DFT results

ZrTe (space group P-6m2) by DFT (LDA) → volume 23 Å³ per atom [experiment: volume = 23.68 Å³/atom (diffraction)]
Rh6CoNiAl8 (space group I4/mmm), +3% biaxial strain in the (001) plane by hybrid DFT (HSE06) → computed band gap 0.0 eV
Pb2Sn2HgS5 (space group Cm), +1.5% biaxial strain in the (001) plane by PET-OMat-S (machine-learned potential) → volume 27 Å³ per atom
monoclinic Ga2STe2 (space group #12), strained +2.4% in shear between [001] and [010] by HSE06+D3(BJ) → computed smallest direct gap 1.647 eV
orthorhombic TiSi2O6 (space group #21) by DFT (r2SCAN) → density 2.364 g/cm³, mean distance to the nearest neighbour 1.636 Å, lattice constant a 5.134 Å, lattice constant b 9.416 Å, lattice constant c 5.812 Å, mean distance from the Ti site to its 4 nearest neighbours 1.804 Å
cubic SnTiBa2O6 (space group #225), (001)-plane biaxial strain: -1.5% by GLLB-SC → computed smallest direct gap 5.444 eV
orthorhombic Cu2KPSe4 (space group #23) by hybrid DFT (HSE06) → computed band gap 1.7 eV
monoclinic Sr2Si3O8 (space group #12) by RPA@r2SCAN → formation energy -3.0 eV per atom